crystal; symmetry; case; method; remark; result; experimental value
Co3IrSi4; R3, #146; (0001) in-plane biaxial strain of -3%, no out-of-plane cell relaxation; MACE-MPA-0 (machine-learned potential); without LO-TO splitting; highest optical phonon frequency at Γ 469 cm⁻¹; -
Co11Mo2NiTa2; Amm2, #38; biaxially strained by -2.25% in the (001) plane; PBEsol; -; "maximum distance from Ta to its first-shell neighbors 2.558 Å; (001) out-of-plane strain 1.866 %"; -
N2TaV; P-6, #174; -; PBE; -; formation energy -1.00 eV/atom; -
GeLu2O7Si; Pm, #6; -; PBE; doubtful; hole effective mass m_h* harmonically averaged over directions 4.342 m₀; -
FeNiPdPt; Pmmm, #47; biaxially strained by -1.2% in the (001) plane; MACE-MPA-0 (machine-learned potential); -; cell volume per atom 13.5 Å³/atom; -
Cd2HgS2Se; P3m1, #156; at the lattice parameters of HgZn2S2Se; HSE06; -; theoretical min. direct gap 1.425 eV; -
Cd4HfO8Sn; P2/m, #10; biaxially strained by -1% in the (010) plane; PBE; -; CBM effective mass 0.18 m₀; -
O3W; P-421m, #113; -; r2SCAN; -; cell volume per atom 14.0 Å³/atom; O3W (P21/c): volume 13.22 Å³/atom (diffraction)
C6Ta5; P63/mcm, #193; -; PET-OMAD-S (machine-learned potential); without LO-TO splitting; highest optical phonon frequency at Γ 750 cm⁻¹; -
trigonal Te; -; biaxially strained by -1% in the (10-10) plane; LDA; -; lowest zone-centre optic mode frequency (negative when imaginary) 78.72 cm⁻¹; -
Ru3SiSnY; P-6m2, #187; biaxially strained by +3.6% in the (0001) plane; RPBE; -; "spin polarization near the Fermi level -17.40 %; maximum site-projected spin moment 0.174 μ_B"; -
AuKS; Cmcm, #63; -2.4% [001] uniaxial strain, lateral dimensions fixed; r2SCAN; -; hole effective mass m_h* harmonically averaged over directions 0.901 m₀; -